| compound | symmetry | system | theory | remark | result | observed |
|---|---|---|---|---|---|---|
| ferroelectric LiNbO3 | - | -0.5% uniaxial strain along [11-20] | DFT-PBE | - | lattice constant c 14.03 Å; density 4.517 g/cm³; mean distance to the nearest neighbour 1.921 Å; shortest distance from Li to its first shell of neighbours 2.071 Å; longest distance from Li to its first shell of neighbours 2.273 Å; mean transverse strain 0.123 % | unstrained LiNbO3 (ferroelectric R3c): a = 5.146, c = 13.859 Å (single crystal, hexagonal setting, single-crystal XRD); unstrained LiNbO3 (trigonal, R3c): density = 4.64 g/cm³ (X-ray density) |
| SrTiO3 | Amm2 | -1.5% uniaxial strain along [001] | DFT (LDA) | doubtful | volume 11.4 Å³/atom | unstrained SrTiO3 (Pm-3m): volume = 11.91 Å³/atom (diffraction) |
| orthorhombic GeO3Si | Amm2, orthorhombic | - | DFT-PBE | - | lattice constant a 3.009 Å; lattice constant b 5.839 Å; lattice constant c 6.932 Å; density 4.055 g/cm³; mean distance to the nearest neighbour 1.766 Å | - |
| tetragonal CdGeO3Zn | P4mm, tetragonal | - | rev-vdW-DF2 | - | volume 14.7 Å³/atom | - |
| orthorhombic Ge2HfO8Si | Pmmm, orthorhombic | - | DFT-r2SCAN | doubtful: it includes the strain energy of another functional's geometry | energy of formation -2.47 eV/atom | - |
| trigonal Se | - | +0.8% biaxial strain in the (0001) plane | PBE+D3(BJ) | - | lowest optical phonon at the zone centre (negative if imaginary) 123.9 cm⁻¹ | - |
| tetragonal NaO2Sc | I41/amd, tetragonal | at 4.5 GPa | DFT-PBEsol | - | lowest optical phonon at the zone centre (negative if imaginary) 143.7 cm⁻¹; mean electronic relative permittivity 4.235; long-wavelength refractive index (mean over directions) 2.058; birefringence (extraordinary less ordinary index) 0.006 | - |
| tetragonal BaBiMnSb | I4/mmm, tetragonal | - | DFT-HSE06 | doubtful: the step to a band edge, which was taken from another method's bands, may not hold here | calculated smallest direct gap 0.569 eV | - |
| trigonal Se8SnVZr2 | P-3m1, trigonal | - | DFT-r2SCAN | - | net moment 0.09 μB/atom | - |
| tetragonal Ge2NiRu | P4/mmm, tetragonal | +3% biaxial strain in the (001) plane | SevenNet-0 (machine-learned potential) | - | energy relative to the unstrained cell 5.362 meV/atom; mean in-plane stress, positive in tension 1.764 GPa | - |
| Cs4HgP2 | R-3m | - | DFT-r2SCAN | - | mean electron mass 0.33 m_e | - |
| hexagonal ClLi | P63/mmc, hexagonal | - | DFT-PBEsol | doubtful: it includes the strain energy of another functional's geometry | energy relative to the rocksalt structure 105.4 meV/atom | - |
| orthorhombic FeSTe | Pmn21, orthorhombic | +4.5% shear strain between [001] and [100] | DFT-r2SCAN | - | calculated smallest direct gap 0.808 eV | - |
| tetragonal Cu2Se4SnZn | I-42m, tetragonal | +1.6% biaxial strain in the (001) plane | DFT-r2SCAN | - | calculated band gap 0.00 eV | unstrained Cu2Se4SnZn (I-4): band gap = 1.0 eV (direct) |
| monoclinic Na2O3Ti | C2/c, monoclinic | +1% uniaxial strain along [001] | r2SCAN0 | - | calculated band gap 6.10 eV | - |
| monoclinic BiNaP2Se6 | P21, monoclinic | +0.5% biaxial strain in the (001) plane | DFT-PBE | - | longest distance from Bi to its first shell of neighbours 3.211 Å; strain normal to the (001) plane -0.472 % | - |
| GeSi7 | Cmm2 | - | Tersoff (force field) | - | volume 21.6 Å³/atom | - |
| trigonal SSe3W2 | P3m1, trigonal | - | PBE+D3(BJ) | without LO-TO splitting | top optical phonon 412 cm-1 | - |
| cubic Co3IrSc11 | Fm-3m, cubic | - | DFT-PBE | - | energy of formation -0.31 eV/atom | - |
| trigonal AlAs3B2 | P-3m1, trigonal | - | DFT (LDA) | - | volume 16.3 Å³/atom | - |
| trigonal Ga2Ge2Te5 | P-3m1, trigonal | - | DFT-r2SCAN | - | density of states within about 0.2 eV of the Fermi level 0.336 states/eV per atom | - |
| trigonal Cd4Mn2S3Se3 | P3m1, trigonal | - | PET-OMat-S (machine-learned potential) | without LO-TO splitting | top optical phonon 299 cm-1 | - |
| HfNb5N6 | C2/m | +0.75% uniaxial strain along [100] | DFT-PBE | - | density of states within about 0.4 eV of the Fermi level 0.371 states/eV per atom; energy relative to the unstrained cell 0.585 meV/atom; uniaxial stress, positive in tension 2.311 GPa | - |
| trigonal Ga2Na2Se3Te | P3m1, trigonal | - | DFT (LDA) | - | density of states within about 0.4 eV of the Fermi level 0.605 states/eV per atom | - |
| orthorhombic InNi2Sb | Pmma, orthorhombic | - | MACE-MPA-0 (machine-learned potential) | - | energy of formation -0.18 eV/atom | - |
| orthorhombic Al4BiP2Sb | Pmm2, orthorhombic | +1.2% uniaxial strain along [010] | DFT (LDA) | - | calculated band gap 0.17 eV | - |
| tetragonal O5VW | I4mm, tetragonal | on the lattice of SnWO5 | DFT-PBEsol | - | net moment 0.13 μB/atom | - |
| Zr2TiPtSi4 | Pm | -2% biaxial strain in the (001) plane | optB88-vdW | - | density of states within about 0.2 eV of the Fermi level 0.476 states/eV per atom | - |
| rhombohedral HfO3Sr | R3m, rhombohedral | - | DFT-PBEsol | - | density 7.585 g/cm³; lattice constant a 5.790 Å; lattice constant c 7.105 Å; mean distance from the Hf site to its 6 nearest neighbours 2.049 Å | HfO3Sr (perovskite): density = 7.74 g/cm³ (from unit-cell volume) |
| tetragonal Ba2FeMoO6 | I4/mmm, tetragonal | - | PBE+U | - | net moment 0.40 μB/atom | Ba2FeMoO6 (Fm-3m): saturation moment per atom = 0.39 μB (powder, 5 K, SQUID magnetometry at 5 T) |
| GaAlP2 | P-4m2 | +0.8% uniaxial strain along [100] | r2SCAN+D3(BJ) | - | volume 20.4 Å³/atom | - |
| orthorhombic MoW | Cmmm, orthorhombic | - | DFT-r2SCAN | - | density of states within about 0.2 eV of the Fermi level 0.483 states/eV per atom; mean Fermi velocity 7.972 10⁵ m/s | - |